DFT results

Li5Ir4F (R-3m) was studied in r²SCAN+rVV10, where its plasma frequency spread Δωp (max − min) equals 8.28 eV. Within r²SCAN+rVV10, TlTmS2 (R-3m) (remark: 4f moments left out) is found to have a net magnetic moment μ of 0.00 Bohr magnetons per atom. Within r²SCAN, V2BeSi3 (C2221) is found to have a bulk modulus B of 178 GPa. MgSc2Hf2TiN6 (C2/m) was studied in r²SCAN, where its net magnetic moment μ equals 0.00 Bohr magnetons per atom. Within GGA-PBEsol, Pr2O2S (praseodymium oxysulphide) (P-3m1) is found to have an energy to promote an f electron to empty band states (Hubbard-I limit) of 4.8 eV. Within r²SCAN, ordered K1.5Na1.5Ni2O4 (P1) is found to have an average volume per atom of 14.9 Å3/atom. Ni5Si3 (P63/mcm) was studied in r²SCAN, where its ΔHf equals -0.48 eV atom⁻¹. In experiments on AgInTe2 (I-42d), the thermal conductivity is 1.57 W/(m K) (polycrystal, 295 K, less the electrons' part, laser flash). AgInTe2 (silver indium ditelluride) (Pna21) (temperature: 300) was studied in Boltzmann equation in r²SCAN+rVV10, where its BTE-calculated mean phonon thermal conductivity κph at 300 K using the r²SCAN functional equals 1.23 W/m·K, its smallest eigenvalue of the κL tensor at 300 K (r2SCAN-BTE) equals 1.16 W/m·K, its max/min LTC anisotropy at 300 K (DFT-r2SCAN + BTE) equals 1.14, its average phonon linewidth-to-frequency ratio at 300 K from the Boltzmann transport equation with r2SCAN equals 5.30 % and its off-diagonal share of the lattice thermal conductivity at 300 K from r2SCAN Boltzmann transport equals 8.00 %. Within Boltzmann equation in r²SCAN, YScSi2O4N2 (C2/c) (temperature: 300) is found to have a Tr(κL)/3 (r2SCAN, T = 300 K) of 10.4 W/m·K, a smallest eigenvalue of the κL tensor at 300 K (r2SCAN-BTE) of 8.10 W/m·K, a max/min LTC anisotropy at 300 K (DFT-r2SCAN + BTE) of 1.65, an average phonon linewidth-to-frequency ratio at 300 K from the Boltzmann transport equation with r2SCAN of 1.13 % and an off-diagonal share of the lattice thermal conductivity at 300 K from r2SCAN Boltzmann transport of 4.58 %. Within the Boltzmann equation for a metal (on r²SCAN's electron-phonon coupling, with PBEsol's spin-orbit correction), HfZrSi (Fmmm) (spin-orbit: if heavy) is found to have a ρph(300 K) from r2SCAN with any SOC correction of 23.28 μΩ cm, a phonon-limited resistivity along the most conductive direction at 300 K of 14.18 μΩ cm, a ρ_max/ρ_min over crystal directions of 2.46, a r2SCAN electron mean free path at 300 K, including any spin-orbit correction of 9.7 nm, an electron Drude lifetime τD at T = 300 K from r2SCAN, with spin–orbit correction if any of 17.9 fs and a 300 K resistivity of 8-nm-wide square nanowires from r2SCAN, corrected for spin-orbit interaction where applicable of 22.8 μΩ cm. LuZnF5 (C2/c) was studied in r²SCAN, where its calculated minimum direct energy gap equals 5.64 eV. Within r²SCAN, ScNiZnSn (F-43m) is found to have an electrical resistivity of a square nanowire 8 nm wide at 300 K (r2SCAN) of 43.0 μΩ cm. Within r²SCAN+rVV10, CsHgInSe3 (C2/c) is found to have a calculated energy band gap of 1.42 eV. Within r²SCAN, BeGeN2 (P-42c) is found to have a net magnetic moment μ of 0.00 Bohr magnetons per atom. Within phonons alone in r²SCAN, at 300 K, TbGa3 (P63/mmc) is found to have a mean free path of conduction electrons at 300 K with the r2SCAN meta-GGA of 10.5 nm. Within r²SCAN, ScTiRuIr (F-43m) is found to have a crystal density of 10.39 g/cm³, an energy relative to competing phases of 48 meV atom⁻¹, a cohesive energy of 6.46 eV atom⁻¹ and a D(EF) of 0.11 per eV per atom. Experimentally, HfO2 (phase not stated) has a thermal conductivity of 1.14 W/(m K) (298 to 698 K). Within HSE, anatase hafnium(IV) oxide (I41/amd) (temperature: 300, grain: 20) is found to have a phonon thermal conductivity along c at 300 K from Boltzmann transport calculations with the HSE06 hybrid functional of 10.23 W/m·K. Ni4SiP7 (R3) was studied in r²SCAN, where its ΔHf equals -0.35 eV atom⁻¹. Within r²SCAN, Sc2O2S (scandium oxysulphide) (P63/mmc) is found to have a calculated energy band gap of 2.37 eV. Si6As8Se3 (P31m) was studied in HSE06 with spin-orbit coupling where it matters, over all directions, where its average electron effective mass equals 0.37 m_0. The (1 1 1) surface plane of Co7Pt (Fm-3m) was studied in r²SCAN, where its surface energy γ equals 2.12 J/m². Within r²SCAN+rVV10, K5MnZrNbO5F6 (P-421m) is found to have a maximum on-site magnetic moment of 4.15 μB, a μ0M of 0.00 T and an energy gain of the FM state over the most stable alternative spin configuration of -39 meV per magnetic atom. ordered Ta0.5Nb0.5Ge0.5Si1.5 (P4mm) (spin-orbit: if heavy) was studied in the bands' velocities (r²SCAN, with PBEsol's spin-orbit correction), where its ωp (r2SCAN + SOC correction, if any) equals 5.46 eV. InSn2Bi (Pmmn) was studied in r²SCAN+rVV10, where its average volume per atom equals 28.1 Å3/atom. When HgSe (zincblende, F-43m) is measured, the bulk modulus is 51.7 GPa. Within r²SCAN, rock-salt HgSe (Fm-3m) is found to have a bulk modulus B of 67 GPa. Mg2HgTe3 (I-4m2) (temperature: 300) was studied in Boltzmann equation in r²SCAN, where its BTE-calculated mean phonon thermal conductivity κph at 300 K using the r²SCAN functional equals 1.63 W/m·K, its smallest eigenvalue of the κL tensor at 300 K (r2SCAN-BTE) equals 0.89 W/m·K, its max/min LTC anisotropy at 300 K (DFT-r2SCAN + BTE) equals 2.24, its average phonon linewidth-to-frequency ratio at 300 K from the Boltzmann transport equation with r2SCAN equals 3.06 % and its off-diagonal share of the lattice thermal conductivity at 300 K from r2SCAN Boltzmann transport equals 3.86 %. YTa2C3 (P-3m1) was studied in r²SCAN, where its ΔHf equals -0.66 eV atom⁻¹. Li2CaSnGeTe4 (Cm) was studied in r²SCANh, where its calculated minimum direct energy gap equals 1.49 eV, its calculated Eg^SOC equals 1.37 eV and its energy relative to competing phases equals 61 meV atom⁻¹. NiBe2 (Fd-3m) was studied in GGA-PBEsol, where its net magnetic moment μ equals 0.00 Bohr magnetons per atom. The (1 0 0) surface plane of Er2SiO4Se (Pbcm) was studied in r²SCAN, where its surface energy γ equals 0.74 J/m². ordered Hf0.75Zr0.25N (P63/mmc) was studied in the Boltzmann equation for a metal (on r²SCAN's electron-phonon coupling, with PBEsol's spin-orbit correction), where its r2SCAN electron mean free path at 300 K, including any spin-orbit correction equals 4.8 nm, its ρph(300 K) from r2SCAN with any SOC correction equals 47.21 μΩ cm, its 300 K resistivity of 8-nm-wide square nanowires from r2SCAN, corrected for spin-orbit interaction where applicable equals 46.1 μΩ cm, its electron Drude lifetime τD at T = 300 K from r2SCAN, with spin–orbit correction if any equals 6.7 fs, its ρ_max/ρ_min over crystal directions equals 1.85 and its phonon-limited resistivity along the most conductive direction at 300 K equals 32.73 μΩ cm. The (1 0 1) surface plane of anti-ThCr2Si2-type La2BiO2 was studied in r²SCAN, where its surface energy γ equals 0.67 J/m².